DFT results

ordered Sn0.25Ge0.75O (I4mm, #107) | r2SCAN+rVV10 | density ρ: 5.703 g/cm^3 | ⟨dNN⟩: 2.066 angstrom | a: 5.102 angstrom | c-axis lattice parameter: 8.964 angstrom | mean interatomic distance between tin and its 4 nearest neighbouring atoms: 2.215 angstrom | mean interatomic distance between germanium and its 4 nearest neighbouring atoms: 2.054 angstrom
ordered In0.5Ga0.5 (P4/mmm, #123), on the lattice of InSn | HSE06 | average DOS within approximately ±0.2 eV of the Fermi level: 0.406 states/eV per atom
AlCoVLi (F-43m, #216), +2.4% biaxial strain in the (001) plane | vdW-DF-cx | lowest zone-centre optic mode frequency (negative when imaginary): 217.6 cm-1
Fe (Fm-3m), at 7.5 GPa | r2SCAN (remark: doubtful) | cell volume per atom: 10 Å³/atom; vs experiment: Fe (Fm-3m) at ambient pressure: volume = 11.58 Å³/atom (diffraction)
CdZn2HgSSe3 (Cm, #8) | HSE06 | calculated energy band gap: 1.3 eV
SnCuRhMg (F-43m, #216) | HSE03 | cell volume per atom: 16 Å³/atom
Mo3Zr2N5 (P-6m2, #187) | HSE12s | average DOS within approximately ±0.2 eV of the Fermi level: 0.401 states/eV per atom
MgZr4SiC2 (P-6m2, #187) | PBEsol | ΔEf: -0.7 eV/atom
SnKHI2 (P21/m, #11) | DD-RSH-CAM | calculated energy band gap: 3.6 eV
BiCa2IO6 (R3, #146) | GAM | hole effective mass (harmonic mean over directions): 0.511 m₀ | GH: 27.52 GPa | modulus of elasticity (Hill average): 70.69 GPa | C11: 108.9 GPa | C12: 46.72 GPa
Rb2SeCl4Br2 (I4/mmm, #139) | EV93 | electron band mass: 0.57 m₀
Ti3Ge (I4/mmm, #139) | HSE06 | ΔEf: -0.4 eV/atom